Calculated properties

Task: estimate the DFT (PBEsol) result for Cs2BiOF5 (I4mm).
Answer: static permittivity 7.0

Q: What does r2SCAN meta-GGA give for cubic LiTaIrAl (F-43m) (under 4 GPa)?
A: The static permittivity is 30.1.

Q: What does r²SCAN+D3(BJ)-ATM give for trigonal LiIrS2 (P-3m1)?
A: The static permittivity is 14.2.

Task: estimate the r²SCAN+D3(BJ) result for tetragonal NaLi2BrI2 (I4/mmm) (under 2 GPa).
Answer: static permittivity 10.2

Q: What does r²SCAN+D3(BJ)-ATM give for KCuSe (Cmcm) (on the lattice of KCuS)?
A: The static permittivity is 6.2.

Task: estimate the DFT (PBEsol) result for monoclinic KCdClBr2 (P2_1/m).
Answer: static permittivity 8.6

Task: estimate the DFT (PBEsol) result for tetragonal Rb2SBr4 (I4/mmm).
Answer: static permittivity 7.5

Task: estimate the DFT (PBEsol) result for MgSiN2 (I-42d) (on the lattice of CdSiN2).
Answer: static permittivity 10.8
In experiments on unstrained MgSiN2 (Pna21), the static permittivity is 10 (powder).

Q: What does DFT (PBEsol) give for Al3B2As5 (Imm2) (remark: doubtful)?
A: The static permittivity is 12.4.

Q: What does DFT (PBEsol) give for rhombohedral Cd4ZnS5 (R3m) (remark: doubtful)?
A: The static permittivity is 9.9.

Task: estimate the r2SCAN meta-GGA result for RbVCl6 (R-3) (remark: doubtful).
Answer: static permittivity 12.0

Q: What does DFT (PBEsol) give for monoclinic CsNaMgO2 (C2/c)?
A: The static permittivity is 12.4.

Task: estimate the r2SCAN meta-GGA result for Zn2Si2Sb3As (C2) (remark: doubtful).
Answer: static permittivity 14.9

Q: What does DFT-LDA give for In2Te5 (I4/m) (remark: doubtful)?
A: The static permittivity is 25.6.

Task: estimate the r2SCAN meta-GGA result for monoclinic CaMg3Se4 (Cm) (under 3 GPa).
Answer: static permittivity 9.9

Q: What does r²SCAN+D3(BJ) give for MgCd2ZnSe4 (R3m)?
A: The static permittivity is 9.0.